Crystal  Symmetry  Case  Theory  Remark  Result  experiment
hexagonal-diamond Ge  P6₃/mmc  (0001) plane strained biaxially by +1.6%  PET-OMat-S (machine-learned potential)  -  mean atomic volume 24.7 Å^3/atom  unstrained Ge (Fd-3m): volume = 22.64 Å³/atom (298 K, diffraction)
Zn₄Mg₂S₅Se  P3m1  -  TASK  -  calculated direct band gap 3.373 eV  -
CoRhFeSi  F-43m  uniaxially strained by +1% along [001]  r²SCAN  -  density of states within about 0.2 eV of the Fermi energy 0.627 states/eV per atom; ⟨vF⟩ 3.651 10⁵ m/s; spin polarization ratio near the Fermi energy -50.43 %; maximum site-projected spin moment 3.263 Bohr magnetons; strain-induced change in total energy 0.386 meV atom⁻¹; σ_uniaxial (tensile > 0) 1.156 GPa  -
SiSTe  R-3m  +1.5% equibiaxial strain in (0001), other strain components zero  HSE06+D3(BJ)  -  calculated bandgap energy 0.00 eV  -
PdSnTe₃S  Cm  -  rev-vdW-DF2  -  density of states within about 0.2 eV of the Fermi energy 0.511 states/eV per atom  -
HfGeTe  P4/nmm  -  AM05  -  E_f -0.72 eV atom⁻¹  -
HfNb₂TaN₄  Pmm2  in the TaNb₂VN₄ lattice  optB88-vdW  -  density of states within about 0.2 eV of the Fermi energy 0.370 states/eV per atom  -
AgK₃Cl₄  Cmmm  -  LDA  doubtful: it includes the strain energy of another functional's geometry  E_f -1.66 eV atom⁻¹  -
Pb2Sn2Se2STe  Cm  +3% biaxial strain in the (001) plane, other dimensions held  r²SCAN  -  strain-induced change in total energy 13.95 meV atom⁻¹; ⟨σ∥⟩ (tension positive) 1.898 GPa  -
Mn₃CaO₆  R3  -  PBEsol  -  lowest Γ-point phonon frequency excluding acoustic modes (imaginary reported as negative) 177.8 cm^-1  -
ZrTa₂  C2/m  -  PBEsol  -  mean atomic volume 19.2 Å^3/atom  -
Cd2SnO4  Pbam  +0.75% uniaxial strain along [001]  r²SCAN  -  strain-induced change in total energy 0.476 meV atom⁻¹; σ_uniaxial (tensile > 0) 1.589 GPa  -
PbSbO₂Br  I4mm  -  PBEsol  -  lowest Γ-point phonon frequency excluding acoustic modes (imaginary reported as negative) 72.46 cm^-1; orientation-averaged phonon thermal conductivity at 300 K 2.580 W m-1 K-1; κL (⊥ c, 300 K) 3.523 W m-1 K-1; c-axis phonon thermal conductivity κph at T = 300 K 0.696 W m-1 K-1; lattice thermal conductivity (κxx + κyy + κzz)/3 at 300 K with one isotope per element 2.587 W m-1 K-1  -
HfTiSi  P4/nmm  -  r²SCAN  -  mean atomic volume 17.1 Å^3/atom  -
Si4GeSn3  Cmm2  +3% biaxial strain in the (001) plane  PBEsol  -  mean atomic volume 26.1 Å^3/atom  -
montroydite (HgO)  -  -  vdW-DF-cx  doubtful: it relaxed to a cell whose proportions differ from the given one's by over 8%  lowest Γ-point phonon frequency excluding acoustic modes (imaginary reported as negative) 38.58 cm^-1  -
YScHf2Ag2  P-1  -  HSEsol  -  density of states within about 0.4 eV of the Fermi energy 0.605 states/eV per atom; ΔE_mix vs. Cmcm ScHfAg and Cmcm YHfAg 10.78 meV atom⁻¹  -
SnLu₄C₂Sb  P-6m2  -  HSE06  -  lowest Γ-point phonon frequency excluding acoustic modes (imaginary reported as negative) 42.19 cm^-1  -
Cr₃B₄  Immm  -  PBEsol  without LO-TO splitting  highest-frequency Γ mode without LO–TO splitting 941 cm^-1  -
PtPd₂Te₃Se₃  R3  -  TM  -  mean atomic volume 21.9 Å^3/atom  -
ZnCd₃S₃Te  Pm  (010) plane strained biaxially by +0.5%  PBEsol  -  mean atomic volume 25.5 Å^3/atom  -
CS₂  C2/c  -  rVV10  -  mean atomic volume 25.4 Å^3/atom  -
Sn₂AgTi₆  P-62m  -  MACE-MPA-0 (machine-learned potential)  -  E_f -0.12 eV atom⁻¹  -
Sc2AuAg  P4/mmm  -  PBEsol  -  calculated bandgap energy 0.00 eV  -
La2GaSi2  Immm  -  PBEsol  -  intrinsic resistivity at 300 K 68.6 μΩ cm  -
WZr3Si3Ge  Pm  -  PBEsol  -  lowest Γ-point phonon frequency excluding acoustic modes (imaginary reported as negative) 111.8 cm^-1  -
ZnSrMgN₂  I4mm  -  PET-OMat-S (machine-learned potential)  without LO-TO splitting  highest-frequency Γ mode without LO–TO splitting 711 cm^-1  -
Hf₄CN₃  I4/mmm  -  PET-OMat-S (machine-learned potential)  -  elastic tensor component C44 131.2 GPa; Poisson's ratio νH in the Hill approximation 0.241; polycrystalline longitudinal sound velocity 5.853 km s⁻¹; aggregate shear-wave velocity VS 3.419 km s⁻¹; ΘD (elastic) 494.6 K  -
W₅V₃  Im-3m  (110) plane strained biaxially by -0.75%  PBEsol  -  density of states within about 0.2 eV of the Fermi energy 0.531 states/eV per atom; strain-induced change in total energy 2.362 meV atom⁻¹; ⟨σ∥⟩ (tension positive) -3.378 GPa  -
PbSi3Ge4  R3m  -  HSE06  -  density of states within about 0.2 eV of the Fermi energy 0.066 states/eV per atom  -
α-Ga2O3  R-3c  -  PBEsol  without LO-TO splitting  highest-frequency Γ mode without LO–TO splitting 669 cm^-1  Ga2O3 (corundum, R-3c): highest zone-centre phonon = 686.7 cm⁻¹ (film, Raman scattering)
RuCoAl2  Cmmm  -  PBEsol  -  ΘD (elastic) 579.7 K  -